Calculated properties

TiZr2S5Se in Cm, no. 8, -2.25% (001) biaxial strain by rev-vdW-DF2 -> average volume per atom 21 Å³/atom
Cd3MgS2Se2 in Cmmm, +0.5% uniaxial strain along [010] by MACE-MPA-0 (machine-learned potential) -> average volume per atom 22 Å³/atom
ordered Sn0.375Ge0.3125Si0.3125 in P3m1, no. 156 by GFN1-xTB (tight binding) -> average volume per atom 26 Å³/atom
V2Sn in I4/mmm, no. 139 by r2SCAN -> average volume per atom 16 Å³/atom
V4MoSi3 in Cmmm, no. 65, at p = 2 GPa by r2SCAN -> average volume per atom 13 Å³/atom
Cs2PdO2 in Immm, no. 71 by BEEF-vdW -> average volume per atom 22 Å³/atom
ScAuAl in P-62c, no. 190, +1.6% (10-10) biaxial strain by SG4 -> average volume per atom 18 Å³/atom
CH3F in P2_1/c, no. 14 by LDA -> average volume per atom 8 Å³/atom
SiH4 in C2/c, no. 15 by PBEsol+D3 (remark: doubtful: it relaxed to a cell whose proportions differ from the given one's by over 8%) -> average volume per atom 11 Å³/atom
CH5NO2 in Pc, no. 7, at p = 2 GPa by MACE-MPA-0+D3(BJ) (machine-learned potential) -> average volume per atom 8 Å³/atom
Ag2CuPO4 in P1, no. 1 by SevenNet-l3i5 (machine-learned potential) -> average volume per atom 13 Å³/atom
PdPt4 in C2/m, no. 12, under uniaxial strain of +1% in the [010] direction by EAM (force field) -> average volume per atom 15 Å³/atom
Te in Pm-3m, no. 221, at p = 1.5 GPa by PBEsol -> average volume per atom 31 Å³/atom; vs experiment: Te (P3121) at ambient pressure: volume = 34.00 Å³/atom (diffraction)
Ni3In2Te2 in C2/m, no. 12 by PBEsol -> average volume per atom 19 Å³/atom
Ru2Rh4CoCu in C222, no. 21 by PBEsol -> average volume per atom 13 Å³/atom
ordered Sr0.5Ca0.5NbO3 in P4/mmm, no. 123 by r2SCAN -> average volume per atom 13 Å³/atom
LaYSiN2O2 in P3m1, no. 156 by r2SCAN -> average volume per atom 17 Å³/atom
SrMg4Ag5 in P4/mmm, no. 123 by PBEsol -> average volume per atom 20 Å³/atom
ordered NbMo2.5W2.5 in P2/c, no. 13, -0.5% (001) biaxial strain by HSE06 -> average volume per atom 16 Å³/atom
Ru2CoNiAl4 in P4mm, no. 99 by HSE12 -> average volume per atom 12 Å³/atom
Ba2Ga2O5 in Imma by PBEsol -> average volume per atom 14 Å³/atom
CuSnBi in R-3m, no. 166, at p = 6 GPa by r2SCAN -> average volume per atom 23 Å³/atom
CaAgF4 in I4/mcm, no. 140 by SevenNet-l3i5 (machine-learned potential) -> average volume per atom 14 Å³/atom
Hf4NiP in P4/mcc, no. 124 by HSE06 -> average volume per atom 18 Å³/atom
Ca3LaRh4Sn8 in Cm, no. 8, at p = 2 GPa by HSE06 -> average volume per atom 22 Å³/atom
Mn5Fe2Pt3 in P4/mmm, no. 123 by PBEsol -> average volume per atom 13 Å³/atom
ScSbSe3 in P2_1/m, no. 11, +0.8% (001) biaxial strain by HSE06+D3 -> average volume per atom 27 Å³/atom
Pb2FeMoO6 in Fm-3m by MACE-MPA-0 (machine-learned potential) -> average volume per atom 13 Å³/atom
ordered Ba0.75Sr0.25CuO2 in Cm, no. 8, +3% (010) biaxial strain by optPBE-vdW -> average volume per atom 17 Å³/atom
Co2Ga2Se5 in P-3m1, no. 164, at p = 4.5 GPa by optB88-vdW -> average volume per atom 20 Å³/atom
ordered Ti0.125Zr0.875 in Immm, no. 71 by MACE-MPA-0 (machine-learned potential) -> average volume per atom 23 Å³/atom
RbInBiH in R3m, no. 160 by HSE06 -> average volume per atom 33 Å³/atom